DFT results

formula & symmetry & case & method & remark & result & observed \\
\hline
monoclinic CoV$_2$S$_6$ & C2/m, no. 12 & - & LDA & doubtful: it includes the strain energy of another functional's geometry & ΔE$_f$ -0.9 eV/atom & - \\
tetragonal NaAg$_3$Br$_3$I & P4/mmm, no. 123 & - & r²SCAN & - & electron effective mass m* 0.23 m_e & - \\
VSiGe & P3212 & - & LDA & doubtful: it includes the strain energy of another functional's geometry & formation energy referenced to the P6222 phases of VGe$_2$ and VSi$_2$ 29.39 meV per atom & - \\
cubic CrAu$_3$ & Pm$\bar{3}$m, no. 221 & - & r²SCAN & - & minimum optical phonon frequency ω$_{min}$ at the Γ point (imaginary modes negative) 80.06 cm-1 & - \\
monoclinic tellurium dioxide (TeO$_2$) & C2, no. 5 & - & DD-PBE0 & - & theoretical lowest direct band-gap energy E$_{dir}$ 4.341 eV & TeO2 (alpha-TeO2 (paratellurite), P41212): smallest direct gap 3.79 eV (powder, diffuse reflectance spectroscopy) \\
Sr2SiO4 & I4/mmm & - & r²SCAN & - & static dielectric constant 17 & - \\
tetragonal Sr$_3$Ga$_2$O$_6$ & I4/mmm, no. 139 & - & GW (G₀W₀@r2SCAN) & - & theoretical band gap E$_g$ 3.0 eV & - \\
tetragonal Cs$_2$MnF$_2$Cl$_4$ & I4/mmm, no. 139 & - & r²SCAN & - & mean atomic volume 28 Å^3/atom & - \\
rhombohedral thallium arsenic selenide (Tl$_3$AsSe$_3$) & R3m, no. 160 & under 0.5 GPa & HSE03 & - & theoretical band gap E$_g$ 1.1 eV & Tl3AsSe3 (R3m) at ambient pressure: band gap 1.3 eV \\
tetragonal TiSiC$_2$ & P$\bar{4}$m2, no. 115 & under 10 GPa & PBEsol & without LO-TO splitting & ω$_{max}$(Γ) 802 cm-1 & - \\
monoclinic Sc$_3$H$_2$FBr$_3$I$_3$ & Cm, no. 8 & - & r2SCAN+D3(BJ) & - & max. Γ phonon freq. (computed cell) 973.9 cm-1; formation energy referenced to the R3m phases of ScHBrI and ScFBrI -0.988 meV per atom & - \\
orthorhombic SrLuAgSe$_3$ & Cmcm, no. 63 & - & PBEsol & - & minimum optical phonon frequency ω$_{min}$ at the Γ point (imaginary modes negative) 37.26 cm-1 & - \\
orthorhombic K$_2$Pd$_3$Se$_4$ & Fmmm, no. 69 & - & r2SCAN+D3(BJ) & doubtful & static dielectric constant 12 & - \\
orthorhombic Sr$_2$HfO$_4$ & Pbam, no. 55 & biaxially strained by +3% in the (001) plane & r2SCAN+D3(BJ)-ATM & - & mean atomic volume 15 Å^3/atom & - \\
quaternary Heusler VFeCoSi & - & - & MACE-MPA-0 (machine-learned potential) & without LO-TO splitting & ω$_{max}$(Γ) 333 cm-1 & - \\
tetragonal Zr$_4$AuGe & I422, no. 97 & - & PBEsol & - & minimum optical phonon frequency ω$_{min}$ at the Γ point (imaginary modes negative) 78.58 cm-1; phonon-limited basal-plane resistivity at 300 K 109.8 μΩ·cm; phonon-limited electrical resistivity ρ$_c$ at 300 K 78.25 μΩ·cm; EPC constant λ 0.765; 300 K electron mean free path 1.662 nm & - \\
Mo2ZnC & P-6m2 & - & PBEsol & - & mean atomic volume 13 Å^3/atom & - \\
K4InI3Br2 & C2/m & +2% uniaxial strain along [010] & PBEsol & without LO-TO splitting & ω$_{max}$(Γ) 125 cm-1 & - \\
Cu3O & P-31m & - & r2SCAN+SOC & - & D(E) averaged from about 0.2 eV below to about 0.2 eV above E$_F$ 0.210 states/eV per atom & - \\
rhombohedral V$_2$CO & R3m, no. 160 & - & PBEsol & - & c$_{13}$ 175.5 GPa; c$_{33}$ 543.9 GPa; c$_{44}$ 70.61 GPa; isotropically averaged Drude plasma energy 4.877 eV; basal-plane Drude plasma energy ħω_p 5.233 eV; c-axis unscreened plasma energy 4.072 eV & - \\
Hf2InGa & Amm2 & - & HISS & - & D(E) averaged from about 0.2 eV below to about 0.2 eV above E$_F$ 0.432 states/eV per atom; average Fermi velocity 7.142 10⁵ m/s & - \\
rhombohedral CdSnSSe & R$\bar{3}$m, no. 166 & lattice fixed to that of PbSnSSe & HSE03 & - & theoretical band gap E$_g$ 0.8 eV & - \\
trigonal ordered Ba$_{0.5}$Ca$_{0.5}$Si$_2$ & P$\bar{3}$m1, no. 164 & - & PET-OMat-S (machine-learned potential) & - & B$_0$ 53 GPa & - \\
rock-salt hafnium mononitride & Fm$\bar{3}$m, no. 225 & - & optB88-vdW & - & theoretical band gap E$_g$ 0.0 eV & band gap 0 eV (a metal, no gap) \\